Within HISS+SOC, Al3PSb2 (P3m1, no. 156) is found to have a calculated Eg^dir of 1.145 eV. Within DFT-r2SCAN, Cd4ZnS4Se (R3m, no. 160) is found to have a calculated Eg^dir of 1.551 eV. Within DFT-HSE06, Fr4AuBr3 (Cmmm) is found to have a calculated Eg^dir of 3.827 eV. Within vdW-DF2, CdTiO3 (cadmium titanate) (Cmc21, no. 36) (at the lattice parameters of ZnTiO3) is found to have a calculated Eg^dir of 2.126 eV. When unstrained CdTiO3 (Pnma) is measured, the band gap is 2.8 eV (powder, diffuse reflectance). Within DFT-HSE06, GaAlB2P4 (Amm2, no. 38) (-3% isotropic strain within the (001) plane) is found to have a calculated Eg^dir of 1.451 eV, a ΔE vs. the undeformed cell of 21.62 meV per atom and a mean biaxial stress (tension positive) of -7.684 GPa. Within DFT-HSE06, Li2TlAsBr6 (R-3, no. 148) is found to have a calculated Eg^dir of 3.276 eV. orthorhombic lanthanum lutetium oxide (-1% isotropic strain within the (001) plane) was studied in PBEsol+D3(BJ), where its calculated Eg^dir equals 4.046 eV. When unstrained LaLuO3 (perovskite, Pnma) is measured, the optical gap is 5.6 eV. SrZnOS (strontium zinc oxysulfide) (P63mc, no. 186) (at the lattice parameters of BaZnOS) was studied in DFT-r2SCAN, where its calculated Eg^dir equals 2.657 eV. Within sX-LDA, TeO3 (tellurium trioxide) (R-3c, no. 167) (pressurized to 4 GPa) is found to have a calculated Eg^dir of 3.024 eV. Within AK13, Na4ZnAs2 (R-3m, no. 166) (-0.8% isotropic strain within the (0001) plane) is found to have a calculated Eg^dir of 2.844 eV. Ga2Al2N3P (Cmm2, no. 35) (+1% isotropic strain within the (001) plane) was studied in TPSSh, where its calculated Eg^dir equals 0.765 eV. Within r²SCAN+rVV10, CaY2SnO6 (R3, no. 146) (+1.5% isotropic strain within the (10-10) plane) is found to have a calculated Eg^dir of 4.349 eV. Within DFT-HSE06, K2TaNbO6 (R3m, no. 160) is found to have a calculated Eg^dir of 3.181 eV. Within DSH, Ba4AsSe2Cl (P2/m) is found to have a calculated Eg^dir of 1.654 eV. Within DFT-HSE06, PtSSe (Pmn21, no. 31) is found to have a calculated Eg^dir of 1.439 eV. Within DFT-HSE06, ZnMoN2 (P63/mmc) (+1% biaxial strain in the (0001) plane) is found to have a calculated Eg^dir of 2.357 eV. c-zirconium(IV) nitride (-0.5% isotropic strain within the (110) plane) was studied in r²SCAN+D3(BJ), where its calculated Eg^dir equals 0.984 eV. Experimentally, unstrained Zr3N4 (cubic Th3P4 type, I-43d) has a band gap of 1.6 eV (direct; spectroscopy combined with theory, soft X-ray spectroscopy). Within DFT-r2SCAN, MgGeSb2O8 (C2/m, no. 12) is found to have a calculated Eg^dir of 1.414 eV. Li5PS (P4/mmm, no. 123) was studied in DD-PBE0, where its calculated Eg^dir equals 3.219 eV. Within r²SCAN+rVV10, In2Ga4AlP7 (Imm2) is found to have a calculated Eg^dir of 1.597 eV. In6AlAs6P (R3m) was studied in r²SCAN+D3(BJ), where its calculated Eg^dir equals 0.372 eV. Within r²SCAN0, stannite Cu2CdGeTe4 (pressurized to 0.5 GPa) (remark: doubtful) is found to have a calculated Eg^dir of 1.472 eV. Within DFT-HSE06, Sc2S2Te (Immm, no. 71) (under biaxial strain of +4.5% in the (100) plane, other dimensions fixed) is found to have a calculated Eg^dir of 2.188 eV. CaAl2S4 (calcium thioaluminate) (R-3m, no. 166) ([1-100], [0001] shear strain component = +3%) was studied in vdW-DF3-opt2, where its calculated Eg^dir equals 1.553 eV. As measured, unstrained CaAl2S4 (Fddd) has a band gap of 4.63 eV (single crystal, 300 K, optical energy gap). Within PBEsol0, ZnS (P3m1) is found to have a calculated Eg^dir of 3.944 eV. Experiment gives ZnS (sphalerite, F-43m) a band gap of 3.6 eV (at Γ). Within DFT (LDA), c-boron nitride (uniaxial ε_[001] = +2%, ε⊥ = 0) is found to have a calculated Eg^dir of 8.558 eV. In experiments on BN (hexagonal (h-BN), P63/mmc), the smallest direct gap is 6.45 eV (film, doped, 300 K, photocurrent excitation spectroscopy). Mg3Zn3S2Te3Se (Cm, no. 8) (-2% strain applied along the [010] axis) was studied in N12-SX, where its calculated Eg^dir equals 2.469 eV. Within DFT-PBEsol, CsKGe2F6 (Pm) is found to have a calculated Eg^dir of 3.490 eV. ZnCd2Hg3Te6 (P3m1) was studied in HISS, where its calculated Eg^dir equals 0.878 eV. alpha-lead(II) oxide (uniaxial ε_[001] = +3%, ε⊥ = 0) was studied in rev-vdW-DF2, where its calculated Eg^dir equals 2.178 eV. In experiments on unstrained PbO (P4/nmm), the smallest direct gap is 2.84 eV (300 K, optical absorption). Ba2AuN (R3m, no. 160) was studied in optB86b-vdW, where its calculated Eg^dir equals 0.983 eV. MgCdZn3S5 (R3m) (+2% uniaxial strain along [1-100]) was studied in r²SCANh, where its calculated Eg^dir equals 2.849 eV.